r²SCAN gives TlIn4Br3I2 (space group #12) a mean separation ⟨d⟩ between thallium and its 6 closest neighbors of 3.454 Å and a mean separation ⟨d⟩ between indium and its 6 closest neighbors of 3.410 Å.
PET-OMat-S (machine-learned potential) predicts that TiMoRu2 (space group Cmcm) has a Hill shear modulus of 84.36 GPa, a Hill Young's modulus EH of 225.8 GPa, a Poisson's ratio νH in the Hill approximation of 0.338, a longitudinal sound velocity vl (polycrystalline) of 5.959 km/s, a polycrystalline transverse sound velocity of 2.946 km/s and a θD^el of 401.2 K.
r²SCAN gives Pt2SiGe3 (space group #156) an E_f of -0.10 eV/atom.
HSE predicts that BaCaTe2 (space group R3m) (on the lattice of BaSrTe2) has a theoretical Eg^dir of 2.830 eV.
GGA-PBEsol gives Ti2NiAu (space group #99) (+1.2% (100) biaxial strain) a volume of 14.9 A^3/atom.
v2-sregTM predicts that BiSbAlS4Cl (space group #8) (remark: doubtful) has an orientationally averaged effective hole mass (harmonic average) of 0.772 m_0.
PET-MAD-S 1.6 (machine-learned potential) predicts that Ba2MgCdZn2Se6 (space group C2/m) (+1.6% biaxial strain in the (010) plane) has a volume of 26.3 A^3/atom.
HSE predicts that K2ZrF6 (space group #162) has an E_f of -3.55 eV/atom.
MACE-MPA-0 (machine-learned potential) predicts that YCuIn (space group P63/mmc) has a volume of 21.9 A^3/atom.
LDA gives Pt3Pd (space group #139) a DOS within ~0.2 eV of EF of 1.848 states/eV per atom and an average Fermi velocity of 3.127 10⁵ m/s.
mTASK gives MgMn3Se2Te2 (space group P3m1) (at 8 GPa) a DOS within ~0.2 eV of EF of 0.371 states/eV per atom, a spin polarisation of the electronic states near the Fermi level of 43.81 % and a maximum site-projected spin moment of 4.328 Bohr magnetons.
GGA-PBEsol gives In2AlAs2Sb (space group #119) (under 4.5 GPa) (remark: without LO-TO splitting) a highest Γ-point phonon frequency of 352 cm⁻¹.
rev-vdW-DF2 gives Pt6CuSb (space group #225) (remark: doubtful: the average over energy may be far from the value at the Fermi level itself, and can even change the other way) a DOS within ~0.2 eV of EF of 0.740 states/eV per atom.
SCAN+rVV10 gives Li5Ga4 (space group #164) a DOS within ~0.2 eV of EF of 0.132 states/eV per atom.
GGA-PBEsol predicts that Rb4OBrI (space group #107) has an elastic modulus C33 of 26.69 GPa, an elastic modulus C44 of 3.35 GPa, a Poisson's ratio νH in the Hill approximation of 0.297, a longitudinal sound velocity vl (polycrystalline) of 2.476 km/s, a polycrystalline transverse sound velocity of 1.331 km/s and a θD^el of 132.4 K.
optB86b-vdW predicts that In2Ga2N3As (space group #25) (+1.2% (010) biaxial strain) has a DOS within ~0.2 eV of EF of 0.108 states/eV per atom.
GGA-PBEsol gives In4NAs2Sb (space group #82) a minimum optical phonon frequency ω_min at the Γ point (imaginary modes negative) of 46.97 cm⁻¹.
r²SCAN predicts that Cd5HgS5Se (space group #156) (remark: doubtful) has a c-axis lattice thermal conductivity at 300 K of 1.229 W/mK.
GGA-PBEsol predicts that AuZn5 (space group P-62m) (-1.5% biaxial strain in the (0001) plane) (remark: without LO-TO splitting) has a highest Γ-point phonon frequency of 198 cm⁻¹.
r2SCANh predicts that Hg5S2Te3 (space group #44) has a theoretical energy band gap of 0.00 eV.
GGA-PBEsol gives CsK3H4 (space group #139) a minimum optical phonon frequency ω_min at the Γ point (imaginary modes negative) of 57.14 cm⁻¹, a mean clamped-ion dielectric constant of 2.984, a mean long-wavelength refractive index of 1.728 and a Δn (ne − no) of -0.007.
GGA-PBEsol predicts that Na2Li2Cl3Br (space group #123) has a K0 of 28 GPa.
RPA@r2SCAN gives NaRhSe2 (space group #166) an E_f of -0.82 eV/atom.
In the lab, Cs2TeBr6 (Fm-3m) shows a volume of 35.85 Å³/atom (diffraction). GGA-PBEsol gives vacancy-ordered double perovskite Cs2TeBr6 a volume of 35.7 A^3/atom.
r2SCANh predicts that Pb3Sn3SeS5 (space group #8) (+1.5% (100) biaxial strain) has a theoretical energy band gap of 1.07 eV.
HSE predicts that Ti4W5 (space group #164) has a theoretical energy band gap of 0.00 eV.
In experiments on ZrSiO4 (I41/a), the volume is 10.09 Å³/atom (diffraction). MS-PBEl gives reidite (ZrSiO4) (space group #88) a volume of 10.0 A^3/atom.
LDA predicts that Ti2AlC MAX phase has a volume of 13.3 A^3/atom.
GGA-PBEsol gives Ba3Sr4O7 (space group #71) (uniaxial [001] strain of -1.2%) a volume of 18.4 A^3/atom.
SCAN+rVV10 gives SnZnS2 (space group #186) a theoretical energy band gap of 0.57 eV.
r2SCAN+D3(BJ)-ATM gives SrCaBi2O6 (space group #146) (-0.75% (10-10) biaxial strain) a theoretical Eg^dir of 2.713 eV.
PET-MAD-S 1.6 (machine-learned potential) gives Rh6Al2B (space group #225) a longitudinal sound velocity vl (polycrystalline) of 6.136 km/s, a polycrystalline transverse sound velocity of 3.215 km/s and a θD^el of 453.9 K.